DFT results

Formula; Symmetry; Case; Theory; Remark; Mean atomic volume [Å³/atom]; measured
cubic MnCoAl₄O₈; F-43m, No. 216; -; PET-OMat-S (machine-learned potential); not the ground state; 10; -
tetragonal Cs₂PbF₂I₄; I4/mmm, No. 139; -; PBEsol+D3; -; 38; -
rhombohedral ordered Cd₀.₂₅Mg₀.₇₅Se₀.₅Te₀.₅; R3m, No. 160; under 2 GPa; SevenNet-0 (machine-learned potential); -; 30; -
rhombohedral Ga₅N₂As₃; R3m, No. 160; -; GGA-PBEsol; -; 18; -
hexagonal CoIr₃Ge₂; P-6m2, No. 187; under 4 GPa; PET-OMAD-S (machine-learned potential); -; 13; -
tetragonal SrPbSn₂O₆; P4₂/mcm, No. 132; -; MACE-MPA-0 (machine-learned potential); -; 14; -
hexagonal ZrPo; P6₃/mmc, No. 194; -; r²SCAN; -; 27; volume = 24.30 Å³/atom (diffraction)
orthorhombic TiIrSi; Pnma, No. 62; -; r2SCAN+SOC; -; 14; -
tetragonal CuIn₂BiSe₂; I-4m2, No. 119; -; r2SCAN+SOC; -; 29; -
trigonal InTe₂; P-3m1, No. 164; -; r²SCAN; -; 30; -
tetragonal WPd₆Ga; P4/mmm, No. 123; -2% (100) biaxial strain; GGA-PBEsol; -; 14; -
monoclinic Cd₄ZnHgSe₅Te; Cm, No. 8; uniaxial [001] strain of +1.5%; r²SCAN; -; 29; -
monoclinic RuO₄; C2/c, No. 15; under 6 GPa; r2SCAN+D3(BJ); -; 12; -
Sc2MnRh3; Cmmm; -; GGA-PBEsol; -; 15; -
cubic RhCu₇; Fm-3m, No. 225; +2% (001) biaxial strain; PET-MAD-S 1.6 (machine-learned potential); -; 12; -
SiF2O3S2; P3121; -; r2SCAN+D3(BJ); -; 15; -
cubic W₃Pt; Pm-3n, No. 223; -1% (001) biaxial strain; TM; -; 15; -
rhombohedral InBiSe₂; R3m, No. 160; R3m-ordered, unlike-pair fraction 55%; PET-OMAD-S (machine-learned potential); -; 28; -
cubic TiCo₄Ni; F-43m, No. 216; -; GGA-PBEsol; -; 11; -
Na2SeS; P63mc; -1.6% biaxial strain in the (10-10) plane; HSE06; -; 23; -
cubic Cr₆RuPd; Pm-3, No. 200; -; GGA-PBEsol; -; 12; -
FeSi-type PtAl; -; -; HSEsol; -; 14; -
tetragonal Sc₄ZrN₅; I4/m, No. 87; -; GGA-PBEsol; -; 11; -
TeAsI; P21/m; +2.4% biaxial strain in the (100) plane; r2SCAN+D3(BJ); -; 34; -